Measurements on ZrO2 (P21/c) find a band gap of 5.5 eV.
Task: estimate the DFT-HSE06 result for monoclinic ZrO$_{2}$.
Answer: calculated energy band gap 5.19 eV